First-principles data

CHGNet 0.3.0 (machine-learned potential) gives SrMnF4 (space group I4/mcm, tetragonal) (remark: doubtful: the cell is unstable against strain in DFT) a shear modulus (Hill average) of 13.09 GPa, a Young's modulus (Hill average) of 36.63 GPa, an elastic constant C11 of 89.83 GPa, an elastic constant C12 of 41.93 GPa, an elastic constant C13 of 45.73 GPa and an elastic constant C33 of 99.38 GPa.
MACE-MPA-0 (machine-learned potential) gives Pb4Sn3Ge (space group P-43m) a shear modulus (Hill average) of 8.05 GPa, a Young's modulus (Hill average) of 22.06 GPa, an elastic constant C11 of 36.99 GPa, an elastic constant C12 of 24.14 GPa, an elastic constant C44 of 9.35 GPa and a Poisson's ratio (Hill average) of 0.371.
SevenNet-0+D3(BJ) (machine-learned potential) predicts that Hf2Zr3O10 (space group R-3m) has a shear modulus (Hill average) of 98.85 GPa, a Young's modulus (Hill average) of 260.1 GPa, an elastic constant C11 of 360.0 GPa, an elastic constant C12 of 157.8 GPa, an elastic constant C13 of 188.6 GPa and an elastic constant C33 of 326.4 GPa.
SevenNet-0 (machine-learned potential) gives MnBiS2Cl (space group C2/m, monoclinic) a shear modulus (Hill average) of 16.36 GPa, a Young's modulus (Hill average) of 42.44 GPa, a Poisson's ratio (Hill average) of 0.297, a longitudinal speed of sound in a polycrystal of 3.274 km/s, a transverse speed of sound in a polycrystal of 1.760 km/s and an elastic Debye temperature of 206.2 K.
MACE-MPA-0+D3(BJ) (machine-learned potential) gives ordered In0.875Ga0.125Te0.5Se0.5 (space group Pm, monoclinic) a shear modulus (Hill average) of 12.14 GPa, a Young's modulus (Hill average) of 31.11 GPa and a Poisson's ratio (Hill average) of 0.281.
PET-OMat-S (machine-learned potential) gives GeVN2 (space group R-3m) a shear modulus (Hill average) of 106.2 GPa, a Young's modulus (Hill average) of 245.6 GPa, an elastic constant C11 of 296.7 GPa, an elastic constant C12 of 46.14 GPa, an elastic constant C13 of 39.42 GPa and an elastic constant C33 of 234.5 GPa.
MACE-MPA-0+D3(BJ) (machine-learned potential) predicts that Li2SbNbO6 (space group R-3, rhombohedral) has a shear modulus (Hill average) of 93.56 GPa, a Young's modulus (Hill average) of 230.0 GPa, an elastic constant C11 of 265.4 GPa, an elastic constant C12 of 63.44 GPa, an elastic constant C13 of 93.90 GPa and an elastic constant C33 of 240.7 GPa.
SevenNet-l3i5 (machine-learned potential) predicts that V2MnRu (space group P4/mmm) has a shear modulus (Hill average) of 73.97 GPa, a Young's modulus (Hill average) of 205.3 GPa, an elastic constant C11 of 405.4 GPa, an elastic constant C12 of 241.5 GPa, an elastic constant C13 of 254.6 GPa and an elastic constant C33 of 424.9 GPa.
LDA predicts that B2NP (space group P3m1, trigonal) has a shear modulus (Hill average) of 204.4 GPa, a Young's modulus (Hill average) of 472.6 GPa, an elastic constant C11 of 490.9 GPa, an elastic constant C12 of 88.53 GPa and an elastic constant C13 of 58.22 GPa.
PET-OMat-S (machine-learned potential) predicts that LiLaPbP2 (space group Pmmm) has a shear modulus (Hill average) of 18.23 GPa, a Young's modulus (Hill average) of 49.40 GPa, a Poisson's ratio (Hill average) of 0.355, a longitudinal speed of sound in a polycrystal of 3.620 km/s, a transverse speed of sound in a polycrystal of 1.715 km/s and an elastic Debye temperature of 204.3 K.
MACE-MPA-0+D3(BJ) (machine-learned potential) predicts that ordered Cd0.2Hg0.8S0.2Te0.8 (space group Imm2, orthorhombic) has a shear modulus (Hill average) of 12.46 GPa and a Young's modulus (Hill average) of 33.86 GPa.
GGA-PBEsol predicts that rocksalt ScN has a shear modulus (Hill average) of 168.7 GPa, a Young's modulus (Hill average) of 401.1 GPa, an elastic constant C11 of 434.9 GPa, an elastic constant C12 of 105.0 GPa, an elastic constant C44 of 171.2 GPa and a Poisson's ratio (Hill average) of 0.189.
EAM (force field) predicts that CoPtNi (space group P3m1) has a shear modulus (Hill average) of 57.78 GPa, a Young's modulus (Hill average) of 157.2 GPa, an elastic constant C11 of 288.2 GPa, an elastic constant C12 of 155.9 GPa, an elastic constant C13 of 129.4 GPa and an elastic constant C33 of 280.6 GPa.
MACE-MPA-0 (machine-learned potential) gives W4GeC3 (space group P-43m, cubic) a shear modulus (Hill average) of 10.47 GPa, a Young's modulus (Hill average) of 30.42 GPa, an elastic constant C11 of 143.5 GPa, an elastic constant C12 of 88.34 GPa and an elastic constant C44 of 4.73 GPa.
PET-MAD-S 1.6 (machine-learned potential) predicts that TaVS5 (space group Pmm2, orthorhombic) has a shear modulus (Hill average) of 7.94 GPa, a Young's modulus (Hill average) of 20.52 GPa, a Poisson's ratio (Hill average) of 0.292, a longitudinal speed of sound in a polycrystal of 2.839 km/s, a transverse speed of sound in a polycrystal of 1.538 km/s and an elastic Debye temperature of 168.9 K.
In experiments on InN (P63mc), the C12 is 104 GPa (wurtzite, 300 K). In experiments on InN (P63mc), the C11 is 225 GPa (film, grazing-incidence inelastic x-ray scattering), the C13 is 108 GPa (film, grazing-incidence inelastic x-ray scattering) and the C33 is 265 GPa (film, grazing-incidence inelastic x-ray scattering). GGA-PBEsol predicts that wurtzite InN has a shear modulus (Hill average) of 54.28 GPa, a Young's modulus (Hill average) of 143.6 GPa, an elastic constant C11 of 214.9 GPa, an elastic constant C12 of 106.1 GPa, an elastic constant C13 of 88.03 GPa and an elastic constant C33 of 220.9 GPa.
PET-OMat-S (machine-learned potential) predicts that Hg6SSe2Te3 (space group P3m1, trigonal) has a shear modulus (Hill average) of 13.40 GPa, a Young's modulus (Hill average) of 35.82 GPa, an elastic constant C11 of 58.39 GPa, an elastic constant C12 of 26.22 GPa, an elastic constant C13 of 23.72 GPa and an elastic constant C33 of 64.30 GPa.
MACE-MPA-0 (machine-learned potential) gives CoAl5 (space group P4/mmm, tetragonal) a shear modulus (Hill average) of 37.80 GPa, a Young's modulus (Hill average) of 100.5 GPa, an elastic constant C11 of 162.4 GPa, an elastic constant C12 of 70.81 GPa, an elastic constant C13 of 74.30 GPa and an elastic constant C33 of 128.0 GPa.
SevenNet-l3i5 (machine-learned potential) predicts that TiSiN2O (space group Cc, monoclinic) has a shear modulus (Hill average) of 42.53 GPa, a Young's modulus (Hill average) of 113.7 GPa, a Poisson's ratio (Hill average) of 0.337, a longitudinal speed of sound in a polycrystal of 7.912 km/s, a transverse speed of sound in a polycrystal of 3.924 km/s and an elastic Debye temperature of 538.6 K.
GGA-PBEsol predicts that In4PAs3 (space group R3m) has a shear modulus (Hill average) of 27.68 GPa, a Young's modulus (Hill average) of 71.66 GPa, an elastic constant C11 of 100.9 GPa, an elastic constant C12 of 39.79 GPa, an elastic constant C13 of 33.28 GPa and an elastic constant C33 of 107.8 GPa.
PET-OMat-S+D3(BJ) (machine-learned potential) predicts that ordered AlSe0.625S0.375 (space group P3m1, trigonal) has a shear modulus (Hill average) of 18.08 GPa, a Young's modulus (Hill average) of 45.35 GPa, an elastic constant C11 of 96.33 GPa, an elastic constant C12 of 29.35 GPa, an elastic constant C13 of 9.65 GPa and an elastic constant C33 of 32.42 GPa.
Experimentally, Y3NbO7 (Fm-3m) has a Young's modulus of 236 GPa. MACE-MPA-0+D3(BJ) (machine-learned potential) predicts that Y3NbO7 (space group Cmcm) has a shear modulus (Hill average) of 80.39 GPa and a Young's modulus (Hill average) of 203.2 GPa.
PET-OMat-S (machine-learned potential) predicts that V4Hf2C5 (space group R-3m, rhombohedral) has a shear modulus (Hill average) of 91.40 GPa, a Young's modulus (Hill average) of 242.4 GPa, an elastic constant C11 of 341.5 GPa, an elastic constant C12 of 191.6 GPa, an elastic constant C13 of 177.8 GPa and an elastic constant C33 of 318.4 GPa.
SevenNet-0 (machine-learned potential) gives ZrMoN2 (space group P-3m1) a shear modulus (Hill average) of 107.2 GPa, a Young's modulus (Hill average) of 291.2 GPa, an elastic constant C11 of 440.1 GPa, an elastic constant C12 of 224.7 GPa, an elastic constant C13 of 284.6 GPa and an elastic constant C33 of 732.8 GPa.
Experiment gives Si (Fd-3m) at ambient pressure a shear modulus of 66.5 GPa and a C11 of 167.4 GPa (single crystal, 298 K). Experiment gives Si (cubic, Fd-3m) at ambient pressure a C12 of 63.94 GPa (single crystal, 298 K) and a C44 of 79.56 GPa (single crystal). Experiment gives Si (diamond, Fd-3m) at ambient pressure a Young's modulus of 160 GPa. TPSS predicts that diamond-cubic Si (at 8 gigapascals) has a shear modulus (Hill average) of 66.12 GPa, a Young's modulus (Hill average) of 168.6 GPa, an elastic constant C11 of 189.6 GPa, an elastic constant C12 of 92.25 GPa and an elastic constant C44 of 81.18 GPa.
MACE-MPA-0 (machine-learned potential) predicts that SnSi5C6 (space group P3m1, trigonal) has a shear modulus (Hill average) of 131.2 GPa, a Young's modulus (Hill average) of 322.0 GPa, an elastic constant C11 of 389.4 GPa, an elastic constant C12 of 116.3 GPa, an elastic constant C13 of 77.35 GPa and an elastic constant C33 of 445.7 GPa.
PET-OMAD-S (machine-learned potential) gives InGa2NAs2 (space group P3m1, trigonal) a shear modulus (Hill average) of 20.86 GPa, a Young's modulus (Hill average) of 57.12 GPa, an elastic constant C11 of 89.64 GPa, an elastic constant C12 of 69.18 GPa, an elastic constant C13 of 46.11 GPa and an elastic constant C33 of 159.9 GPa.
When CsI (cubic, Pm-3m) is measured, the shear modulus is 7.1 GPa (293 K, polycrystalline average calculated from single-crystal elastic data) and the Young's modulus is 18 GPa (polycrystal, 293 K). GGA-PBEsol predicts that rocksalt CsI has a shear modulus (Hill average) of 4.45 GPa, a Young's modulus (Hill average) of 11.63 GPa, an elastic constant C11 of 25.01 GPa, an elastic constant C12 of 2.63 GPa and an elastic constant C44 of 2.13 GPa.
GGA-PBE gives Rb2HfCl6 (space group Fm-3m) (on the lattice of Cs2HfCl6) a shear modulus (Hill average) of 3.39 GPa, a Young's modulus (Hill average) of 8.47 GPa, an elastic constant C11 of 10.10 GPa, an elastic constant C12 of 3.37 GPa and an elastic constant C44 of 3.41 GPa.
MACE-MPA-0 (machine-learned potential) gives MnPdPtNi (space group Pmmm) a shear modulus (Hill average) of 72.77 GPa, a Young's modulus (Hill average) of 191.4 GPa, a Poisson's ratio (Hill average) of 0.315, a longitudinal speed of sound in a polycrystal of 4.683 km/s, a transverse speed of sound in a polycrystal of 2.434 km/s and an elastic Debye temperature of 336.2 K.
MACE-MPA-0 (machine-learned potential) gives HgGaS2Cl (space group P2/m, monoclinic) a shear modulus (Hill average) of 11.72 GPa and a Young's modulus (Hill average) of 32.19 GPa.
In the lab, ZnO (P63mc) shows a shear modulus of 45.6 GPa (ceramic, pore-free), a Young's modulus of 125 GPa (ceramic, approximate, extrapolated to zero porosity, ultrasonic velocity) and a longitudinal speed of sound of 6.37 km/s (303 K). In the lab, ZnO (hexagonal, P63mc) shows a Poisson's ratio of 0.358 (polycrystal, 293 K). LDA+U gives body-centered tetragonal ZnO a shear modulus (Hill average) of 40.18 GPa, a Young's modulus (Hill average) of 110.9 GPa, an energy relative to the zinc blende structure of 29.56 meV/atom, a Poisson's ratio (Hill average) of 0.380 and a longitudinal speed of sound in a polycrystal of 5.881 km/s.